Relaxed structures from a DFT study of GaN (P63mc) with P on 6.25% of the N sites (2.7×10²¹ cm⁻³); periodic array of neutral dopants, at the undoped r2SCAN lattice

They can include metastable forms, forms that only their symmetry keeps from distorting, and reference structures, such as a clean host or a free molecule. Many lattices were held, and may come from another functional.

A doped cell (Ga16PN15), relaxed in r2SCAN on the undoped crystal's lattice:
{"group": "P3m1", "cell": {"a": 6.368, "c": 10.369}, "sites": [["Ga", "1a", 0, 0, 0.2456], ["Ga", "1a", 0, 0, 0.7511], ["Ga", "1b", "1/3", "2/3", 0.029], ["Ga", "1b", "1/3", "2/3", 0.5011], ["Ga", "3d", 0.329, 0.1645, 0.4962], ["Ga", "3d", 0.3361, 0.168, 0], ["Ga", "3d", 0.5019, 0.0038, 0.2548], ["Ga", "3d", 0.5137, 0.0274, 0.7401], ["N", "1a", 0, 0, 0.0578], ["N", "1a", 0, 0, 0.5627], ["N", "1b", "1/3", "2/3", 0.3123], ["N", "3d", 0.3289, 0.1644, 0.3112], ["N", "3d", 0.3342, 0.1671, 0.8112], ["N", "3d", 0.5027, 0.0054, 0.5543], ["N", "3d", 0.5039, 0.0079, 0.0694], ["P", "1b", "1/3", "2/3", 0.8181]]}
